First-principles data

BCo (#194) | MS-PBEl | volume 8.0 Å^3/atom; vs measured: BCo (Pnma): volume 7.86 Å³/atom (diffraction)
O9YZr4 (#1), at 2.5 GPa | HSE06 hybrid DFT | volume 12.0 Å^3/atom
Al2MgO4 (#63), +1.5% axial strain in the [100] direction | r2SCAN meta-GGA | volume 8.6 Å^3/atom; vs measured: unstrained Al2MgO4 (Fd-3m): volume 9.87 Å³/atom (diffraction)
CN2Si (#31) | r2SCAN meta-GGA | volume 8.9 Å^3/atom
AsClS (#11) | r2SCAN+D4 | volume 23.5 Å^3/atom
S2Se4Ta2W (#8) | rVV10 | volume 21.4 Å^3/atom
PbAg2Se2 (P-3m1) | DFT (PBEsol) | volume 23.6 Å^3/atom
CaGaNi2Si (#107) | LAK | volume 16.4 Å^3/atom
Pb2PdPt2 (#166) | MS1 | volume 20.6 Å^3/atom
In3Te (R-3m) | PET-OMAD-S (machine-learned potential) | volume 28.5 Å^3/atom
Au3Fe6Ir2Rh (#12) | HSE06 hybrid DFT | volume 14.5 Å^3/atom
AlGa3N4 (#156) | DFT (PBEsol) | volume 11.2 Å^3/atom
AlN3Sc2 (#164) | r2SCAN meta-GGA | volume 10.4 Å^3/atom
Mo2SSe2Te3W (#8), +3% (001) biaxial strain | BEEF-vdW | volume 25.8 Å^3/atom
GeSi3 (Cc), +1.5% uniaxial strain along [100] | PET-OMat-S (machine-learned potential) | volume 19.3 Å^3/atom
Ag3AuIn2La2Mg2 (#5) | SevenNet-0 (machine-learned potential) | volume 24.2 Å^3/atom